Crystal	Space group	System	Functional	Remark	Enthalpy of formation [eV atom⁻¹]	measured
NaLaZr2O6	I-42m	-	GGA-PBE	doubtful: it includes the strain energy of another functional's geometry	-3.15	-
ScTaCd2As2	F222	-	r²SCAN	doubtful: it includes the strain energy of another functional's geometry	-0.08	-
YCu2InO4	C2/m	-	MACE-MPA-0 (machine-learned potential)	-	-1.86	-
Au2InAs	Pmn21	-	GGA-PBEsol	doubtful: it includes the strain energy of another functional's geometry	-0.04	-
CuBi2InSe5	P3m1	-	PET-OMAD-S (machine-learned potential)	doubtful: it includes the strain energy of another functional's geometry	-0.32	-
SrCdPb2S6	I-42m	-	SevenNet-l3i5 (machine-learned potential)	-	-0.44	-
Fe4Ni	Fmmm	-	GGA-PBEsol	-	0.02	-
LuCuPF	R3m	-	optB88-vdW	doubtful: it includes the strain energy of another functional's geometry	-1.75	-
Ga6P4SbAs	Pm	-	LAK	doubtful: it includes the strain energy of another functional's geometry	-0.45	-
Rh2NiCu	Cm	-	r²SCAN	doubtful: it includes the strain energy of another functional's geometry	0.11	-
Mn3Ge	Pm-3m	-	LDA	doubtful: it includes the strain energy of another functional's geometry	0.03	-
SnSi2Ge3	C222	-	revPBE	-	0.07	-
AlP (aluminum phosphide)	P-6m2	-	GGA-PBEsol	-	-0.17	AlP (F-43m): formation enthalpy -39.8 kcal/mol (298 K)
YScTa2O8	P2	-	rSCAN	-	-3.55	-
alpha-tin monoxide	-	-	r2SCAN+rVV10	doubtful: it includes the strain energy of another functional's geometry	-1.49	formation enthalpy -286 kJ/mol (tetragonal)
ordered Ga0.75Al0.25N	P3m1	-	LDA	doubtful: it includes the strain energy of another functional's geometry	-0.95	-
TiSnTe4	P3m1	-	LDA	-	-0.36	-
LiInTaP3	Ama2	-	PET-MAD-S 1.6 (machine-learned potential)	doubtful: it relaxed to a cell whose proportions differ from the given one's by over 8%	-0.31	-
YMn2Si2	I4/mmm	-	LAK	doubtful: it includes the strain energy of another functional's geometry	-0.42	-
ordered Hf0.75Ti0.25S2	P-4m2	-	MACE-MPA-0+D3(BJ) (machine-learned potential)	-	-1.37	-
PtIr2NiSi4	Pm	-	MACE-MPA-0 (machine-learned potential)	-	-0.65	-
ZnSnO2	P4mm	-	PBE+D3(BJ)	-	-1.13	-
Pb3GeSe4	Pm-3m	-	GGA-PBEsol	-	-0.41	-
corundum-type titanium(III) oxide	-	-	LDA	doubtful: it includes the strain energy of another functional's geometry	-3.38	formation enthalpy -1520.9 kJ/mol (β, 298 K)
Ba2PbSnO6	P4/mmm	-	GGA-PBE	doubtful: it includes the strain energy of another functional's geometry	-1.85	-
gamma-silicon nitride	Fd-3m	-	LDA	doubtful: it includes the strain energy of another functional's geometry	-1.41	formation enthalpy -776 kJ/mol (powder, oxide melt drop solution calorimetry)
BaSrTiPbO6	Pmm2	-	GGA-PBE	-	-2.36	-
VNbS4	-	2D sheet	GGA-PBEsol	doubtful: it includes the strain energy of another functional's geometry	-1.02	-
La3Al5MnO14	P321	-	PBE+U	-	-3.43	-
BiGaSe2Te	R3m	-	optB88-vdW	doubtful: it includes the strain energy of another functional's geometry	-0.31	-
CrAsO4F	Pnma	-	PBE+U	-	-1.90	-
Pt4Pd2Si3	Amm2	-	rev-vdW-DF2	doubtful: it includes the strain energy of another functional's geometry	-0.59	-